Simulation summary

* orthorhombic SrPbPBr [Pmm2, #25]: AM05 formation energy per atom -0.8 eV per atom
* rhombohedral ScYO₃ [R32, #155]: DFT (r2SCAN) (remark: doubtful) directionally averaged hole effective mass (harmonic mean) 1.955 m₀
* monoclinic W₄SeS₇ [Cm, #8], -3.6% biaxial strain in the (100) plane: GFN1-xTB (tight binding) calculated bandgap 1.6 eV
* monoclinic NbTiSi₄ [C2/m, #12], +0.75% biaxial strain in the (001) plane: DFT (r2SCAN) volume 15 Å^3/atom
* CaPtO3 [Cmcm]: DFT (PBEsol) volume 11 Å^3/atom; vs expt.: volume = 11.40 Å³/atom (diffraction)
* trigonal Al₃GaAs₄ [P3m1, #156]: DFT (PBEsol) calculated bandgap 1.1 eV; vs expt.: Ga0.25Al0.75As (alloy, F-43m): band gap = 2.0 eV (300 K, indirect, Schottky barrier photoresponse)
* Li [Im-3m]: WC density of states within about 0.4 eV of the Fermi energy 0.470 states/eV per atom
* monoclinic PtNi₃Ge₂Si₂ [Pm, #6], +1.5% biaxial strain in the (001) plane: DFT (PBE) volume 14 Å^3/atom
* BiSbSe₃, nanosheet: SCAN electron affinity (EA) 4.9 eV
* orthorhombic Sn₂GeSi [Pmm2, #25], -2.25% uniaxial strain along [100]: revTPSS (remark: doubtful) density of states within about 0.2 eV of the Fermi energy 0.088 states/eV per atom
* orthorhombic HfTi₂VSe₈ [Pmmm, #47]: DFT (PBEsol) density of states within about 0.4 eV of the Fermi energy 0.453 states/eV per atom, degree of spin polarisation around E_F 48.52 %, highest spin magnetic moment among all atomic sites 1.300 μB
* tetragonal PbSnCdTe₃ [I4mm, #107]: RPBE density of states within about 0.2 eV of the Fermi energy 0.133 states/eV per atom
* cubic RuSi₂ [Fm3̄m, #225]: DFT (PBE) density of states within about 0.2 eV of the Fermi energy 0.768 states/eV per atom, average v_F 5.488 10⁵ m/s
* rhombohedral Sc₂CO [R3̄m, #166], +1.6% biaxial strain in the (0001) plane: MACE-MPA-0 (machine-learned potential) volume 12 Å^3/atom
* rhombohedral Li₂TaSbO₆ [R3, #146]: DFT (PBE) volume 11 Å^3/atom
* tetragonal ZrCuSi₂ [P4/nmm, #129], -2% biaxial strain in the (001) plane: DFT (PBE) density of states within about 0.2 eV of the Fermi energy 0.388 states/eV per atom, energy relative to the unstrained structure 9.281 meV atom⁻¹, ⟨σ_∥⟩ (tension positive) -4.823 GPa
* CrMoN2 [P63/mmc], +1.2% biaxial strain in the (0001) plane: DFT (PBEsol) density of states within about 0.2 eV of the Fermi energy 0.629 states/eV per atom, energy relative to the unstrained structure 5.355 meV atom⁻¹, ⟨σ_∥⟩ (tension positive) 8.030 GPa
* trigonal Ag₂CuSn [P3m1, #156], at 4 GPa: DFT (PBEsol) calculated bandgap 0.0 eV
* monoclinic Nb₃W₃Co₆Ag [Cm, #8]: DFT (r2SCAN) density of states within about 0.4 eV of the Fermi energy 1.013 states/eV per atom
* gallium(III) arsenide (GaAs), -3% uniaxial strain along [111]: DFT (PBE) a-axis length 5.714 Å, density 5.154 g/cm3, avg. NN distance r_NN 2.448 Å, shortest center-to-vertex distance in the As coordination polyhedron 2.448 Å, maximum distance from As to its first-shell neighbors 2.483 Å, mean strain normal to the load axis 0.609 %; vs expt.: unstrained GaAs (F-43m): a = 5.65 Å (300 K); unstrained GaAs (zincblende, F-43m): density = 5.32 g/cm³ (300 K)
* cubic Pb₂HfTiO₆ [Fm3̄m, #225]: PBE0 (remark: doubtful: the step to a band edge, which was taken from another method's bands, may not hold here) calculated bandgap 4.6 eV
* rhombohedral lithium hexafluoroaurate (LiAuF₆) [R3̄, #148], +1.6% biaxial strain in the (0001) plane: HSE06@PBE calculated bandgap 4.4 eV
* orthorhombic Mo₂VReS₈ [Pmm2, #25]: PBE+D3(BJ) volume 17 Å^3/atom
* monoclinic lanthanum orthoniobate (LaNbO₄) [P2/c, #13]: SevenNet-l3i5 (machine-learned potential) formation energy per atom -3.1 eV per atom
* tetragonal manganese monosulfide (MnS) [I4̄m2, #119], -1.5% biaxial strain in the (001) plane: PET-OMat-S (machine-learned potential) (remark: doubtful) energy relative to the unstrained structure 1.467 meV atom⁻¹, ⟨σ_∥⟩ (tension positive) -0.696 GPa
* B1 indium(III) nitride, at 3 GPa: DFT (PBEsol) bulk elastic modulus 185 GPa; vs expt.: InN (rocksalt, Fm-3m) at ambient pressure: bulk modulus = 170 GPa
* hexagonal InGaS₃ [P6₃/mmc, #194]: MACE-MPA-0 (machine-learned potential) lowest q = 0 optical phonon frequency ν_opt (minus sign if imaginary) -106.0 1/cm
* trigonal Sn₃SiS₄Se₄ [P3̄m1, #164]: DFT-LDA (remark: doubtful: the gap is so narrow that the bands may be inverted) directionally averaged hole effective mass (harmonic mean) 0.505 m₀
* B1 potassium bromide: DFT (PBE) calculated bandgap 4.5 eV; vs expt.: band gap = 7.4 eV
* trigonal Al₆N₅P [P3m1, #156], +2% biaxial strain in the (0001) plane, other dimensions held: DFT (PBEsol) density of states within about 0.4 eV of the Fermi energy 0.054 states/eV per atom, energy relative to the unstrained structure 10.81 meV atom⁻¹, ⟨σ_∥⟩ (tension positive) 7.061 GPa
* hexagonal Ti₂Al₃C₄ [P6₃/mmc, #194], +1% biaxial strain in the (11-20) plane, other dimensions held: DFT (PBE) avg. NN distance r_NN 2.056 Å, shortest center-to-vertex distance in the Al coordination polyhedron 1.888 Å, maximum distance from Al to its first-shell neighbors 2.071 Å
* orthorhombic tantalum(V) oxide (Ta₂O₅) [Cmmm, #65], +1.6% biaxial strain in the (001) plane: DFT (PBEsol) (remark: doubtful) electron effective mass 0.38 m₀